First-principles data

* manganese nickel nitride antiperovskite: r2SCAN meta-GGA mean atomic volume 12 Å^3/atom; vs experiment: volume = 11.74 Å³/atom (diffraction)
* Sr4SiSe2 in I-42d, #122: r2SCAN meta-GGA mean atomic volume 31 Å^3/atom
* Sc2VTe5 in C2, #5: r²SCAN+rVV10 mean atomic volume 28 Å^3/atom
* ZnSnSiO5 in Pnnm: r²SCAN+rVV10 mean atomic volume 13 Å^3/atom